compound	space group	system	theory	remark	result	observed
Li6S2HBr	C2	-	HSEsol	-	calculated minimum direct band gap 4.799 eV	-
MoCrC2	R-3m	-	PET-OMat-S (machine-learned potential)	-	arithmetic mean of the Voigt and Reuss shear moduli 135.2 GPa; aggregate Young's modulus Y (VRH) 344.0 GPa; C11 436.8 GPa; C12 151.6 GPa; C13 180.6 GPa; C33 371.2 GPa	-
AlIn5N6	R3	-	GFN1-xTB (tight binding)	-	atomic volume 16.5 Å^3/atom	-
Zn3CdSeTe3	P4/mmm	-	DFT (LDA)	doubtful: it includes the strain energy of another functional's geometry	E_f -0.19 eV atom⁻¹	-
Ga6N3AsP2	P31m	-	PET-OMat-S (machine-learned potential)	-	atomic volume 16.5 Å^3/atom	-
nickel	-	at 12 GPa	SevenNet-0 (machine-learned potential)	-	atomic volume 10.3 Å^3/atom	Ni (Fm-3m) at ambient pressure: volume 10.94 Å³/atom (diffraction)
CrW4	R-3m	-1% biaxial strain in the (11-20) plane	DFT-PBE	-	atomic volume 15.1 Å^3/atom	-
Fe2Co3Pd3	P4mm	-	PET-OMat-S (machine-learned potential)	without LO-TO splitting	highest-frequency Γ mode without LO–TO splitting 242 1/cm	-
Ga2PAs	P3m1	on the lattice of In2PAs	PET-OMAD-S (machine-learned potential)	without LO-TO splitting	highest-frequency Γ mode without LO–TO splitting 254 1/cm	-
SnS	-	sheet	DFT-PBEsol	-	mean distance to the closest neighbouring atom 2.556 angstrom; thickness excluding van der Waals radii 2.841 angstrom; lattice constant a 4.036 angstrom; lattice parameter b 4.088 angstrom; ⟨dNN⟩ (S site, 5-fold coordination) 2.823 angstrom	-
Ti3NiCu2S8	R-3m	+1.6% biaxial strain in the (0001) plane	DFT-PBE	-	mean density of states in a window of roughly ±0.4 eV centred on EF 0.409 states/eV per atom; near-EF spin polarization 11.91 %; largest atomic spin magnetic moment 0.850 μ_B; energy relative to the unstrained structure 3.890 meV per atom; mean in-plane stress (negative in compression) 2.283 GPa	-
Sr2Pb2As3Cl3	Cm	-	MACE-MPA-0 (machine-learned potential)	-	E_f -1.13 eV atom⁻¹	-